{"compound": "YAG (Y3Al5O12)", "space_group": "Ia-3d", "method": "r²SCANh", "ion-clamped dielectric constant": 3.30, "observed": "electronic permittivity 3.5 (garnet)"}
{"compound": "Li2In2SiS6", "space_group": "Cc, no. 9", "method": "SCAN", "E_form [eV/atom]": -1.0}
{"compound": "PbVO3Cl", "space_group": "Pnma, no. 62", "method": "DFT (r2SCAN)", "unit-cell parameter a [Å]": 10.188, "c-axis length [Å]": 7.184, "observed": "a = 10.022, b = 5.288, c = 7.171 Å (single crystal, 153 K, single-crystal X-ray diffraction, on the paper's own axes)"}
{"compound": "wolframite-type zinc tungstate", "method": "optB86b-vdW", "remark": "without LO-TO splitting", "top zone-centre optical mode [cm^-1]": 876, "observed": "highest zone-centre phonon 908 cm⁻¹ (wolframite, monoclinic, powder, 300 K, Raman scattering)"}